1. YB₁₂ (Fm3̄m, #225): r²SCAN energy of formation -0.27 eV per atom
2. BaAlGe (P63/mmc): r²SCAN energy of formation -0.58 eV per atom
3. CaPr2YZn2 (P21/m): r²SCAN energy of formation -0.21 eV per atom
4. Rb₂Zn₂P₂Cl (I4/mmm, #139): GGA-PBEsol energy of formation -0.76 eV per atom
5. ZnSiS₃ (C222₁, #20): r2SCAN+rVV10 energy of formation -0.83 eV per atom
6. Y₃BiTe₂ (Immm, #71): r2SCAN+rVV10 energy of formation -1.42 eV per atom
7. BiCoSe (P213): r2SCAN+rVV10 energy of formation -0.16 eV per atom
8. PtCu₆ (R3̄m, #166): r²SCAN energy of formation -0.05 eV per atom
9. AgNiCoPdO₄ (P2/m, #10): r²SCAN energy of formation -0.92 eV per atom
10. Ti₂Ta₂Ga₅Sb₃ (P2, #3): r2SCAN+rVV10 energy of formation -0.26 eV per atom
11. CrRuB8 (Fdd2): r²SCAN energy of formation -0.16 eV per atom
12. Re3Mn (P63/mmc): r²SCAN energy of formation 0.03 eV per atom
13. Rb₂PdTe (Cmcm, #63): HSE energy of formation -0.83 eV per atom
14. Ta₄WSb₃As (Cm, #8): r2SCAN+rVV10 energy of formation -0.24 eV per atom
15. CaMgMn₂O₄ (R3̄m, #166): r²SCAN energy of formation -2.43 eV per atom
16. K₄(O₂)F₂ (Cmmm, #65): r2SCAN+rVV10 energy of formation -1.94 eV per atom
17. Na2Ca2N (R-3m): r2SCAN+rVV10 energy of formation -0.55 eV per atom
18. Al3BC (P63cm): r²SCAN energy of formation -0.20 eV per atom
19. GaSe (P6̄m2, #187): r2SCAN+rVV10 energy of formation -0.68 eV per atom [expt.: formation enthalpy -159 kJ/mol (298 K)]
20. Ca7LaPt2 (C2): r²SCAN energy of formation -0.50 eV per atom
21. TlBiO₂ (Cm, #8): rev-vdW-DF2 energy of formation -0.98 eV per atom
22. Li₃CaLaAu₂Te₂ (P4/nmm, #129): r²SCAN energy of formation -1.04 eV per atom
23. ScNb₃O₆ (P6₃22, #182): HSE energy of formation -2.83 eV per atom
24. Ca₂HfSnO₆ (R3, #146): r²SCAN energy of formation -3.04 eV per atom